Q: What does HSE06 hybrid DFT give for Ag2CO3 (P21/m) (+2% uniaxial strain along [001])?
A: The theoretical direct band gap is 2.849 eV.

Q: What does HSE06 hybrid DFT give for Li2TlAsS4 (I-42m) (+1.5% biaxial strain in the (100) plane, other dimensions held)?
A: The theoretical direct band gap is 2.646 eV, the median optical transition energy is 6.795 eV, the E_strain is 1.679 meV/atom and the ⟨σ∥⟩ (tension positive) is 0.874 GPa.

Measurements on CH4N2O (P-421m) find an optical gap of 6.18 eV (optical data).
Task: estimate the DFT-LDA result for urea (CH4N2O) (P-421m).
Answer: theoretical direct band gap 4.905 eV

Task: estimate the SCAN result for Sn3PtS7Te (R3m).
Answer: theoretical direct band gap 0.587 eV